Simulation summary

Calculations on monoclinic Al10O19Si2 (Pm) with DFT (r2SCAN) yield a volume of 11.2 Å³/atom.
Calculations on monoclinic AuF6Pd (P2_1/c) with r²SCAN+rVV10 yield a volume of 13.6 Å³/atom.
Calculations on trigonal MgTe2Zn (P3m1) with r²SCAN+rVV10 yield a volume of 30.8 Å³/atom.
With DFT (r2SCAN), we obtain for Al2CS (P-4m2) a volume of 15.2 Å³/atom.
With DFT (r2SCAN), we obtain for hexagonal lithium iodate (P6_3) a volume of 13.4 Å³/atom. Measurements on it find a volume of 13.44 Å³/atom (diffraction).
Calculations on NaBS2 (R-3c) with DFT (r2SCAN) yield a volume of 20.5 Å³/atom. Experimentally, NaBS2 (R-3c) has a volume of 20.65 Å³/atom (diffraction).
Calculations on Y6C2N (C2/m) with r²SCAN+rVV10 yield a volume of 22.1 Å³/atom.
With r²SCAN+rVV10, we obtain for Ba2Cu2USe5 (C2/m) a volume of 25.8 Å³/atom.
With DFT (r2SCAN), we obtain for orthorhombic BiCa2O4 (Pbam) a volume of 14.3 Å³/atom.
Calculations on testibiopalladite (PdSbTe) with DFT (r2SCAN) yield a volume of 24.1 Å³/atom. When it is measured, the volume is 23.27 Å³/atom (diffraction).
Calculations on orthorhombic Ba4CCaCu2O9 (Amm2) with DFT (r2SCAN) (remark: Its Cu is formally divalent, but has no moment here. Opposed spins weren't tried, and may lie lower and have a far wider gap, so this state and its values may be false) yield a volume of 16.0 Å³/atom.
Calculations on RbMg(CO3)F (P-62m) with DFT (r2SCAN) yield a volume of 13.2 Å³/atom. As measured, RbMg(CO3)F (P-62m) has a volume of 13.21 Å³/atom (293 K, diffraction).
With DFT (r2SCAN), we obtain for orthorhombic AgBaS3Y (Cmcm) a volume of 24.4 Å³/atom.
With r²SCAN+U, we obtain for monoclinic bismuth chromite a volume of 11.9 Å³/atom. Experiment gives BiCrO3 (C2/c) a volume of 11.78 Å³/atom (7 K, diffraction).
Calculations on rhombohedral Ag6F8Zn (R-3) with DFT (r2SCAN) yield a volume of 13.7 Å³/atom.
With DFT (r2SCAN), we obtain for rhombohedral GeNbO12P3 (R3c) a volume of 13.2 Å³/atom.